Computed values

titanium platinum ruthenium silicide (TiPtRu$_2$Si$_4$) in Pm, at 10 GPa
functional: revPBE
electronic DOS in a window of about ±0.2 eV centered on the Fermi energy: 0.325 states/eV per atom

Ti-Ta-Al compound TiTaAl$_2$ in I4/mmm
functional: PBE
electronic DOS in a window of about ±0.2 eV centered on the Fermi energy: 0.616 states/eV per atom
mean carrier speed at the Fermi energy: 4.310 10⁵ m/s
isotropically averaged Drude plasma energy: 4.874 eV
Drude plasma frequency for light polarized in the basal plane: 4.824 eV
ω$_p$ ∥ c: 4.971 eV
(ρλ)_avg over directions: 10.70 10⁻¹⁶ Ω m²

RbB$_2$C$_6$ in Amm2
functional: r²SCAN
electronic DOS in a window of about ±0.2 eV centered on the Fermi energy: 0.220 states/eV per atom

tantalum chromium molybdenum carbide (TaCrMoC$_3$) in P3m1
functional: r²SCAN
electronic DOS in a window of about ±0.2 eV centered on the Fermi energy: 0.449 states/eV per atom
spin polarization near E$_F$: 18.03 %
maximum spin magnetic moment on a single atom: 2.132 μB

hafnium zirconium titanium nitride (HfZrTiN$_3$) in P3m1, +0.5% uniaxial strain along [0001]
functional: rev-vdW-DF2
electronic DOS in a window of about ±0.2 eV centered on the Fermi energy: 0.355 states/eV per atom

NbSbI in P$\bar{6}$m2
functional: optB88-vdW
electronic DOS in a window of about ±0.2 eV centered on the Fermi energy: 0.618 states/eV per atom

shandite Ni$_3$Sn$_2$S$_2$, at 10 GPa
functional: LDA
electronic DOS in a window of about ±0.2 eV centered on the Fermi energy: 0.445 states/eV per atom

EuGe2-type BaSi$_2$, at 1 GPa
functional: revPBE
electronic DOS in a window of about ±0.2 eV centered on the Fermi energy: 0.386 states/eV per atom

Hg3SeTe2 in P-3m1
functional: PBE
electronic DOS in a window of about ±0.2 eV centered on the Fermi energy: 0.582 states/eV per atom

Ta3Te5Se in Cm, on the lattice of Ir3Te5Se
functional: PBE
electronic DOS in a window of about ±0.2 eV centered on the Fermi energy: 0.606 states/eV per atom

tin silicide (SnSi$_3$) in Pmma, on the lattice of GeSi3
functional: SCAN
electronic DOS in a window of about ±0.2 eV centered on the Fermi energy: 0.088 states/eV per atom

Re-Co-Cu-Pb compound ReCoCuPb in F$\bar{4}$3m
functional: PBE
electronic DOS in a window of about ±0.2 eV centered on the Fermi energy: 0.694 states/eV per atom
mean carrier speed at the Fermi energy: 2.888 10⁵ m/s
maximum spin magnetic moment on a single atom: 1.392 μB

tin germanide (SnGe) in Pmma, +1.6% uniaxial strain along [100]
functional: PBEsol
electronic DOS in a window of about ±0.2 eV centered on the Fermi energy: 0.109 states/eV per atom
strain energy: 1.448 meV atom⁻¹
uniaxial stress σ (positive in tension): 1.085 GPa

MoTiCN in P4/mmm
functional: LDA
electronic DOS in a window of about ±0.2 eV centered on the Fermi energy: 0.496 states/eV per atom
mean carrier speed at the Fermi energy: 6.255 10⁵ m/s

rock-salt SnSb in Fm-3m
functional: PW91
electronic DOS in a window of about ±0.2 eV centered on the Fermi energy: 0.463 states/eV per atom
mean carrier speed at the Fermi energy: 13.15 10⁵ m/s

In2O in Pn-3m
functional: PBE+D3(BJ)
electronic DOS in a window of about ±0.2 eV centered on the Fermi energy: 0.539 states/eV per atom
second-order elastic constant C$_{11}$: 62.91 GPa
second-order elastic constant C$_{12}$: 41.40 GPa
second-order elastic constant C$_{44}$: -7.11 GPa

Heusler Rh$_2$CuSn in Fm$\bar{3}$m
functional: AM05
electronic DOS in a window of about ±0.2 eV centered on the Fermi energy: 0.386 states/eV per atom
mean carrier speed at the Fermi energy: 5.198 10⁵ m/s

tantalum sulfide (TaS$_2$), 2D slab, +3.2% biaxial strain in its plane
functional: LDA
electronic DOS in a window of about ±0.2 eV centered on the Fermi energy: 0.564 states/eV per atom
strain energy: 23.22 meV atom⁻¹
average in-plane stress (tensile positive): 3.504 N/m

Sn$_2$SeTe$_3$ in Pm, on the lattice of Pt2SeTe3
functional: PBEsol
remark: doubtful: it relaxed to a cell whose proportions differ from the given one's by over 8%
electronic DOS in a window of about ±0.2 eV centered on the Fermi energy: 0.412 states/eV per atom

Ti$_3$Co$_3$GeSi$_2$ in P$\bar{6}$
functional: LDA
electronic DOS in a window of about ±0.2 eV centered on the Fermi energy: 0.761 states/eV per atom

zinc tungsten oxide (ZnWO$_3$) in R$\bar{3}$c
functional: PBE
electronic DOS in a window of about ±0.2 eV centered on the Fermi energy: 0.450 states/eV per atom

L10 FePt, +1% biaxial strain in the (001) plane
functional: PBE
electronic DOS in a window of about ±0.2 eV centered on the Fermi energy: 0.698 states/eV per atom
mean carrier speed at the Fermi energy: 4.823 10⁵ m/s
spin polarization near E$_F$: -44.76 %
maximum spin magnetic moment on a single atom: 2.949 μB
strain energy: 2.419 meV atom⁻¹
direction-averaged in-plane stress σ$_{ip}$ (positive for tension): 2.502 GPa
lab value: FePt (P4/mmm): ordered moment 2.8 μB (for Fe, by neutron diffraction, on a bulk sample)

MoCo2B4 in Immm
functional: PBE
electronic DOS in a window of about ±0.2 eV centered on the Fermi energy: 0.264 states/eV per atom

hcp Ni in P6$_3$/mmc
functional: PBE
electronic DOS in a window of about ±0.2 eV centered on the Fermi energy: 1.956 states/eV per atom
spin polarization near E$_F$: -83.04 %
maximum spin magnetic moment on a single atom: 0.673 μB
lab value: Ni (fcc, Fm-3m): ordered moment 0.6 μB (for Ni, 0 K, neutron diffraction)

Sc-Pd compound ScPd$_3$ in Pm$\bar{3}$m, on the lattice of LaPd3
functional: PBE
electronic DOS in a window of about ±0.2 eV centered on the Fermi energy: 0.617 states/eV per atom
mean carrier speed at the Fermi energy: 3.846 10⁵ m/s
Voigt–Reuss–Hill shear modulus: 32.82 GPa
Young's modulus E in the Hill approximation: 82.78 GPa
second-order elastic constant C$_{11}$: 89.30 GPa
second-order elastic constant C$_{12}$: 42.08 GPa

rock-salt InN, -0.75% biaxial strain in the (001) plane
functional: PBE
remark: doubtful
electronic DOS in a window of about ±0.2 eV centered on the Fermi energy: 0.014 states/eV per atom

Fe-Co-Pt-Ni compound FeCoPtNi$_5$ in P4/mmm, +1.2% uniaxial strain along [110]
functional: PBE
electronic DOS in a window of about ±0.2 eV centered on the Fermi energy: 1.195 states/eV per atom
spin polarization near E$_F$: -68.75 %
maximum spin magnetic moment on a single atom: 2.881 μB
strain energy: 1.257 meV atom⁻¹
uniaxial stress σ (positive in tension): 2.874 GPa

Ti$_4$VC$_2$N$_3$ in R3m
functional: PBEsol
electronic DOS in a window of about ±0.2 eV centered on the Fermi energy: 0.393 states/eV per atom

Ni$_2$NH in P$\bar{4}$m2, on the lattice of Ni2NF
functional: revTPSS
electronic DOS in a window of about ±0.2 eV centered on the Fermi energy: 0.437 states/eV per atom
mean carrier speed at the Fermi energy: 2.035 10⁵ m/s

HfZr$_4$CN$_4$ in R$\bar{3}$m, +1% biaxial strain in the (11-20) plane
functional: LDA
electronic DOS in a window of about ±0.2 eV centered on the Fermi energy: 0.303 states/eV per atom
strain energy: 3.799 meV atom⁻¹
direction-averaged in-plane stress σ$_{ip}$ (positive for tension): 5.323 GPa

PdPb2 in I4/mcm, +0.5% biaxial strain in the (001) plane
functional: r²SCAN
electronic DOS in a window of about ±0.2 eV centered on the Fermi energy: 0.481 states/eV per atom
strain energy: 0.376 meV atom⁻¹
direction-averaged in-plane stress σ$_{ip}$ (positive for tension): 0.544 GPa

Ta-Ru-Cu-Co compound TaRuCuCo in Pmmm, at 7.5 GPa
functional: WC
electronic DOS in a window of about ±0.2 eV centered on the Fermi energy: 0.790 states/eV per atom
mean carrier speed at the Fermi energy: 2.521 10⁵ m/s
spin polarization near E$_F$: -54.12 %
maximum spin magnetic moment on a single atom: 0.537 μB